Computed values

| Crystal | Space group | System | measured | Functional | Remark | Average volume per atom [Å³ per atom] |
|---|---|---|---|---|---|---|
| AcCsTeSe | R3m | -1% uniaxial deformation along [11-20] | - | DFT-PBEsol | - | 40.6 |
| CsAuBr2 | C2/m | - | - | optB88-vdW | - | 56.1 |
| InLiS₂ | P-4m2 | - | InLiS2 (Pna21): volume = 22.43 Å³/atom (diffraction) | TM | - | 22.2 |
| OF₂ | I4₁/amd | - | - | rVV10 | doubtful: two programs disagree under rVV10 | 15.7 |
| K2OsO2Br4 | I4/mmm | - | - | DFT (LDA) | - | 23.9 |
| MoGeAs | P3₂12 | - | - | hybrid DFT (HSE06) | - | 15.4 |
| ZnCuZrMg | F-43m | - | - | HISS | - | 16.9 |
| Al₃In₂As₂Sb₃ | R3m | biaxial ε_∥ = -3%, (0001) plane | - | DFT-PBEsol | - | 27.5 |
| wurtzite-derived Zn₂PN₃ | - | +2% uniaxial deformation along [100] | - | DFT-PBEsol | - | 10.5 |
| Ni₂HfCa | P4/mmm | - | - | DFT (r2SCAN) | - | 17.9 |
| CuMoFr₂I₆ | Fm-3m | - | - | DFT-PBEsol | not the ground state | 35.8 |
| Mo₂VS₅Se | P3m1 | - | - | vdW-DF2 | - | 20.3 |
| Cd₂Zn₂SeS₃ | P1 | - | - | DFT-PBEsol | - | 21.8 |
| Rh₅Mo₃ | Amm2 | - | - | DFT (r2SCAN) | - | 14.2 |
| RbCdIrCl6 | P312 | - | - | MACE-MPA-0+D3(BJ) (machine-learned potential) | - | 29.5 |
| FeCsF₆ | R-3m | - | - | MACE-MPA-0+D3(BJ) (machine-learned potential) | doubtful: it relaxed to a cell whose proportions differ from the given one's by over 8% | 18.9 |
| In₂B₂AsBi₃ | C2 | - | - | DFT (LDA) | - | 25.3 |
| BaSnO3 | Cmcm | - | BaSnO3 (Pm-3m): volume = 13.87 Å³/atom (diffraction) | DFT-PBEsol | - | 14.6 |
| Ga₂PN | P4/mmm | biaxial ε_∥ = -1.2%, (001) plane | - | PET-OMAD-S (machine-learned potential) | - | 13.0 |
| MoRu2Ni | P-6m2 | at 4.5 GPa | - | DFT (r2SCAN) | - | 13.2 |
| antiperovskite Sc3InN | Pm-3m | -3.6% uniaxial strain along [110] | unstrained Sc3InN (Pm-3m): volume = 17.60 Å³/atom (diffraction) | HISS | - | 17.1 |
| Nb3Sb | Pm-3n | - | volume = 18.24 Å³/atom (diffraction) | DFT-PBEsol | - | 17.9 |
| W2SeSO8 | Cm | - | - | DFT (r2SCAN) | - | 13.3 |
| SiSSe | Ima2 | - | - | HSE06+D3 | - | 28.3 |
| CdMgSTe | R3m | biaxial ε_∥ = +2%, (0001) plane | - | DFT-PBEsol | - | 29.0 |
| GaInS₂Se | Cm | biaxial ε_∥ = +1.5%, (001) plane | - | DFT (r2SCAN) | - | 25.7 |
| ZnTe | P3m1 | - | ZnTe (F-43m): volume = 28.22 Å³/atom (diffraction) | DFT-PBEsol | - | 27.9 |
| Bi₂Pb₃Te₆ | R-3m | - | - | r2SCAN+rVV10+SOC | - | 34.4 |
| AlTlHgSeTe₃ | P1 | - | - | DFT (r2SCAN) | - | 33.1 |
| α-B | R-3m | at 2.5 GPa | B (R-3m) at ambient pressure: volume = 7.32 Å³/atom (diffraction) | PET-OMAD-S (machine-learned potential) | - | 7.1 |
| Fe₂Ag₂SeTe₃ | C2 | - | - | MACE-MPA-0 (machine-learned potential) | not the ground state | 28.4 |
| ZnRhIrTa | I-4m2 | +0.75% uniaxial deformation along [001] | - | DFT (LDA) | - | 14.3 |